1. ZnNbF₆ (P1̄): r2SCAN meta-GGA paramagnetic Curie temperature θp -0.90 K
2. KGdPdO₃ (C2/m): r2SCAN meta-GGA paramagnetic Curie temperature θp -10 K
3. AgPdAs₂O₇ (C2): r2SCAN meta-GGA paramagnetic Curie temperature θp -80 K
4. linarite (PbCu(SO₄)(OH)₂): r2SCAN+U+rVV10 paramagnetic Curie temperature θp 25 K; vs observed: Curie-Weiss temperature 27 K (from the ²⁰⁷Pb NMR shift, on a natural single crystal)